{"formula": "ScCu2GaO4", "sg": "P-3m1", "xc": "PBEsol", "minimum optical phonon frequency ω_min at the Γ point (imaginary modes negative) [cm-1]": 42.94, "average ε_∞": 6.064, "Tr(κ_L)/3 at 300 K [W m⁻¹ K⁻¹]": 13.73, "300 K lattice thermal conductivity (LTC) transverse to the c axis [W m⁻¹ K⁻¹]": 11.14, "κ_L along the c axis at 300 K [W m⁻¹ K⁻¹]": 18.90, "Tr(κ_L)/3 at 300 K with zero isotopic mass variance [W m⁻¹ K⁻¹]": 13.92}
{"formula": "MgTi3C", "sg": "Pm-3m", "xc": "PET-OMAD-S (machine-learned potential)", "shear modulus (VRH average) [GPa]": 83.72, "E_VRH [GPa]": 208.9, "elastic stiffness c11 [GPa]": 269.2, "elastic stiffness c12 [GPa]": 72.13, "elastic stiffness c44 [GPa]": 75.07, "polycrystalline Poisson's ratio ν (Hill average)": 0.247}
{"formula": "Na3Rb2CsAs2", "sg": "R-3m", "xc": "HSE06", "mean atomic volume [Å^3/atom]": 39}
{"formula": "GaSbO4", "sg": "P21/c", "xc": "PBEsol", "directionally averaged hole effective mass (harmonic mean) [m₀]": 1.432, "shear modulus (VRH average) [GPa]": 96.57, "E_VRH [GPa]": 247.4, "polycrystalline Poisson's ratio ν (Hill average)": 0.281, "polycrystalline longitudinal sound velocity [km s⁻¹]": 6.999}
{"formula": "BiRb2CsF6", "sg": "R3", "case": "-0.5% isotropic strain within the (0001) plane", "xc": "r2SCAN", "unit cell dimension a [Å]": 6.913, "lattice constant c [Å]": 16.90, "ρ_calc [g/cm³]": 4.465, "nearest-neighbor distance averaged over all atoms [Å]": 2.428, "min. F–1NN distance [Å]": 2.206, "distance from fluorine to the furthest atom in its first coordination sphere [Å]": 2.332}
{"formula": "ordered Zn0.25Hg0.75Te", "sg": "R3m", "xc": "r2SCAN", "mean atomic volume [Å^3/atom]": 34}
{"formula": "CaZnCl4", "sg": "I41/a", "xc": "PBEsol", "heat of formation [eV per atom]": -1.8}
{"formula": "gamma-TaNO", "expt.": "volume = 13.51 Å³/atom (diffraction)", "xc": "PBEsol", "mean atomic volume [Å^3/atom]": 13}